crystal & space group & system & theory & remark & result & expt. \\
\hline
Cu2RbSi & No. 166 & - & r²SCAN+rVV10 & - & atomic volume 22.5 Å³ per atom & - \\
KNa3Th2P4 & P-3m1 & - & HSE06 hybrid DFT & - & calculated band gap 1.75 eV & - \\
AcPd2Si2 & I4/mmm & (001) surface & r2SCAN meta-GGA & - & surface energy γ 1.35 J m⁻² & - \\
BeCaPt & No. 109 & (101) surface & r²SCAN+rVV10 & - & surface energy γ 1.25 J m⁻² & - \\
GaAs incorporating 35% AlAs and 10^16.4 zinc atoms per cm³, grown at 675 °C with anion share 1 under a hydrogen pressure of 10^−1 bar and subsequently heat-treated at 400 °C & - & - & r²SCAN & - & log10 hole carrier concentration (cm-3) 16.35; acceptor ionization energy E_A 0.0438 eV; chemical potential excess over saturation -1.03 eV & - \\
GeO5S & No. 15 & - & an optimally tuned hybrid (PBE-based, with a spin-orbit correction) & - & excess of the minimum direct energy gap over E_g as predicted by the optimally tuned hybrid 0.12 eV & - \\
LiBr·H2O & Cmcm & - & r2SCAN meta-GGA & - & calculated minimum direct band gap 5.14 eV & - \\
Cl4MgO2Tl2 & No. 12 & - & r²SCAN+rVV10 & - & atomic volume 20.5 Å³ per atom & - \\
Ce2N2Te & I4/mmm & (103) surface & r²SCAN+rVV10 & - & surface energy γ 0.95 J m⁻² & - \\
OS2W & No. 31 & - & HSE06 hybrid DFT & - & calculated minimum direct band gap 1.49 eV & - \\
CdO6Sb2 & No. 136 & - & r²SCAN+rVV10 & - & formation energy per atom -1.56 eV atom⁻¹ & - \\
LuPd & P4/nmm & - & r2SCAN meta-GGA & - & atomic volume 21.6 Å³ per atom & LuPd (Pm-3m): volume = 19.91 Å³/atom (diffraction) \\
LiTl3Cl6 & R-3 & - & r²SCAN+rVV10 & - & atomic volume 25.7 Å³ per atom & - \\
aluminum-doped 4H-SiC with a doping concentration of 10^18.8 cm⁻³, grown at 1950 °C, an anion share of 0.9 and a hydrogen pressure of 10^−1 bar & - & - & HSE06 defect energies in mass action & hydrogen from H2 or its compound with the anion, whichever gives it the lower chemical potential; in holes, at the solubility limit & log10 of the doping limit per cubic centimeter 18.91 & - \\
Cl5GeY & No. 11 & - & r²SCAN+D4 & - & magnetization M 0.00 Bohr magnetons per atom & - \\
Si: silicon with 2 Sb added and 1 Si removed, in charge state +1, structure 54ffbc & - & - & PBEsol & - & relative energy (starting structure = 0) -0.01 eV & - \\
In2PAs on AlGaSb2 (ε = −1%) with anion-first stacking & - & - & DFT (PBEsol) & - & unsigned barrier strain 1.52 % & - \\
Li7Sr2CuN4 & Imm2 & - & r2SCAN meta-GGA & - & electronic part of the relative permittivity at the r²SCAN level 6.68 & - \\
Ir(111) at −2% strain, 300 °C & - & - & RPBE & - & ε_d − E_F -2.32 eV; min. ΔE_ex with the 2nd layer 0.00 eV & - \\
GaP with 35% GaAs, doped with 10^19.3 cm⁻³ Zn, grown at 1000 °C with anion share 0.45 & - & - & r²SCAN & - & log10 hole carrier concentration (cm-3) 19.30; acceptor ionization energy E_A 0.0358 eV; chemical potential excess over saturation -0.640 eV & - \\
Ga20In16N36:Hg (thickness 900 nm, background doping 1e17 cm⁻³) & - & - & drift-diffusion with HSE06 capture coefficients and PBE+U band edges corrected to HSE06 & - & Voc 1.43 V & - \\
B4Co4La & No. 86 & compare: mixture & LDA against the same mixture & - & energy above the competing phase assemblage in the local-density approximation -131 meV atom⁻¹ & - \\
Ni3Sc2 & No. 71 & - & r2SCAN meta-GGA & - & formation energy per atom -0.42 eV atom⁻¹ & - \\
AsNbSe2 & No. 166 & - & r2SCAN meta-GGA & - & D_calc 5.59 g/cm3; formation energy with respect to competing phases 0 meV atom⁻¹; E_coh 4.34 eV atom⁻¹; density of states at the Fermi level 0.33 per eV per atom & - \\
HTeY & No. 187 & (11-20) surface & r²SCAN+rVV10 & - & surface energy γ 1.01 J m⁻² & - \\
ArBaO2Tl2 & No. 166 & - & rev-vdW-DF2 & - & calculated band gap 2.10 eV & - \\
ZrRuSi & Pnma & - & DFT (PBEsol) & - & magnetization M 0.00 Bohr magnetons per atom & - \\
B2Tc2Th & No. 70 & - & r2SCAN meta-GGA & - & formation energy per atom -0.41 eV atom⁻¹ & - \\
ThMgAg2Pb2 & Pmn21 & (011) surface & r2SCAN meta-GGA & on the second side of (011), nearest to Pb and Th & r2SCAN energy of CH4 fragments coadsorbed on neighboring sites 0.30 eV & - \\
Os2AlB2 & I4/mmm & (105) surface & DFT (PBE) & - & surface energy γ 2.66 J m⁻² & - \\
ZnInIO6 & P312 & (0001) surface & r²SCAN+rVV10 & - & depth of the valence band maximum below the vacuum level in semilocal DFT 8.40 eV; χ (semilocal DFT) 7.27 eV & - \\
InNaO2 & No. 166 & - & HSE06 hybrid DFT & - & calculated band gap 3.60 eV & band gap = 3.9 eV (rhombohedral delafossite, powder, diffuse reflectance spectroscopy) \\